Simulation summary

Compound & Space group & Case & experimental value & Theory & Remark & Result \\
\hline
BiIn$_2$SbTe$_6$ & - & atomically thin sheet, +2% uniaxial strain along a shortest lattice vector, other dimensions held & - & DFT-PBEsol & doubtful & VBM depth below vacuum 5.27 eV \\
PbCdTe$_2$ & P3m1 & at 0.5 GPa & - & DFT-PBE & - & average electron effective mass 0.30 m₀ \\
LuYAl2O6 & Pmma & Pmma order with 33% unlike pairs & - & DFT-PBE & - & ρ 6.742 g/cm^3; mean nearest-neighbour distance 1.959 Å; unit cell dimension a 5.219 Å; b lattice parameter 7.483 Å; lattice parameter c 5.220 Å \\
Cd$_3$ZnS$_4$ & P3m1 & - & - & Stillinger-Weber (force field) & without LO-TO splitting & highest phonon wavenumber at q = 0 (without LO–TO splitting) 442 cm-1 \\
Cd$_2$STe & P3m1 & +3% biaxial strain in the (0001) plane & - & DFT-PBEsol & - & volume per atom 30.2 A^3/atom \\
YLuO$_3$ & P3m1 & on the lattice of LaLuO3 & - & DFT-PBEsol & without LO-TO splitting & highest phonon wavenumber at q = 0 (without LO–TO splitting) 477 cm-1 \\
LiSr3VO6 & R-3c & - & - & PBE+U & - & total magnetic moment per atom 0.00 μB/atom \\
Na$_2$Ti$_2$Sb$_2$O & I4/mmm & +1.2% biaxial strain in the (110) plane & - & DFT-PBE & - & N(E) within ~0.2 eV of E$_F$ 0.520 states/eV per atom; spin polarisation in the vicinity of the Fermi level -9.68 %; largest atomic spin magnetic moment 0.173 μ_B; E$_{strained}$ − E$_{unstrained}$ 1.056 meV per atom; avg. in-plane stress (+ = tension) 0.857 GPa \\
GaAlAsBi & I2$_1$2$_1$2$_1$ & -1% biaxial strain in the (001) plane & - & DFT-r2SCAN & - & calculated band gap 0.40 eV \\
NaCuH$_2$O$_2$ & C2 & - & - & DFT-r2SCAN & - & average electron effective mass 1.05 m₀ \\
Cd2Zn2Se3Te & Pmm2 & - & - & DFT-PBE & - & Voigt–Reuss–Hill shear modulus 19.06 GPa; Hill-averaged Young's modulus 50.33 GPa \\
MgZnO$_2$ & Cmmm & -1.6% biaxial strain in the (001) plane & - & DFT-r2SCAN & - & volume per atom 12.1 A^3/atom \\
Na$_2$Ti$_3$CrO$_9$ & C2/m & - & - & PBE+U & - & volume per atom 12.6 A^3/atom \\
PZT 50/50 (Pb$_2$ZrTiO$_6$) & Pmm2 & - & - & AM05 & - & calculated band gap 2.29 eV \\
Zn$_2$NiO$_3$ & P$\bar{3}$m1 & on the lattice of Mn2NiO3 & - & PET-OMat-S (machine-learned potential) & - & Voigt–Reuss–Hill shear modulus 40.95 GPa; Hill-averaged Young's modulus 109.8 GPa; C$_{11}$ 204.2 GPa; C$_{12}$ 81.70 GPa; C$_{13}$ 58.98 GPa; C$_{33}$ 222.9 GPa \\
Ga$_2$Al$_2$SnO$_8$ & C2/m & +3% uniaxial strain along [001], other dimensions held & - & revPBE & - & average electron effective mass 0.30 m₀ \\
carbon (C) & - & atomically thin sheet, -0.5% biaxial strain in its plane & - & TPSS & - & E$_{strained}$ − E$_{unstrained}$ 2.051 meV per atom; average in-plane stress (tensile positive) -2.128 N/m \\
GaAlN$_2$ & P3m1 & +2% uniaxial strain along [0001] & - & SevenNet-l3i5+D3(BJ) (machine-learned potential) & - & E$_{strained}$ − E$_{unstrained}$ 4.422 meV per atom; uniaxial stress σ (positive in tension) 6.515 GPa \\
Mo$_6$SnS$_8$ Chevrel phase & - & -0.8% uniaxial strain along [0001] & unstrained Mo6SnS8 (R-3): volume 18.39 Å³/atom (diffraction) & GFN1-xTB (tight binding) & - & volume per atom 18.7 A^3/atom \\
vanadium disulfide (VS$_2$) & P$\bar{3}$m1 & - & - & PBE+D3(BJ) & - & softest optical mode frequency at q = 0 (negative if unstable) 255.6 cm-1 \\
3C-silicon carbide & F$\bar{4}$3m & +3.6% uniaxial strain along [110], other dimensions held & - & non-SCC DFTB (tight binding) & - & E$_{strained}$ − E$_{unstrained}$ 16.56 meV per atom; uniaxial stress σ (positive in tension) 12.47 GPa \\
calcium zirconate (CaZrO$_3$) & P3m1 & +2% biaxial strain in the (0001) plane, other dimensions held & - & DFT (LDA) & - & calculated minimum direct band gap 3.590 eV \\
CdHg$_3$Zn$_2$Te$_6$ & P3m1 & - & - & Stillinger-Weber (force field) & - & bulk elastic modulus 46 GPa \\
Si$_2$CGe & P3m1 & +0.8% biaxial strain in the (11-20) plane & - & PET-OMat-S (machine-learned potential) & - & volume per atom 15.4 A^3/atom \\
Sn$_2$GeSi & R3m & -2% uniaxial strain along [0001] & - & DFT-PBEsol & - & N(E) within ~0.2 eV of E$_F$ 0.187 states/eV per atom; E$_{strained}$ − E$_{unstrained}$ 3.061 meV per atom; uniaxial stress σ (positive in tension) -1.660 GPa \\
AlNbC$_2$ & P6$_3$mc & - & - & DFT (LDA) & doubtful: the gap is so narrow that the bands may be inverted & average electron effective mass 0.35 m₀ \\
WMoS$_3$Te & P3m1 & - & - & GW (G₀W₀@PBE) & - & calculated band gap 0.97 eV \\
CuAl$_3$ & R$\bar{3}$m & +1.5% biaxial strain in the (11-20) plane, other dimensions held & - & EAM (force field) & - & E$_{strained}$ − E$_{unstrained}$ 5.711 meV per atom; avg. in-plane stress (+ = tension) 4.158 GPa \\
Sn$_2$Si$_3$C$_5$ & R3m & - & - & DFT (LDA) & - & N(E) within ~0.2 eV of E$_F$ 0.143 states/eV per atom \\
Ga2Al2PAs3 & Cm & -2% uniaxial strain along [100] & - & DFT-PBEsol & - & largest P–ligand distance in the first coordination shell 2.392 Å; mean transverse normal strain 0.438 % \\
CaTiO$_2$Te & P3m1 & +6.75% shear strain between [0001] and [1-100] & - & SevenNet-0 (machine-learned potential) & - & softest optical mode frequency at q = 0 (negative if unstable) 32.92 cm-1 \\
WTiO$_4$ & Cmmm & +1% uniaxial strain along [001] & - & PET-MAD-S 1.6 (machine-learned potential) & - & volume per atom 10.8 A^3/atom \\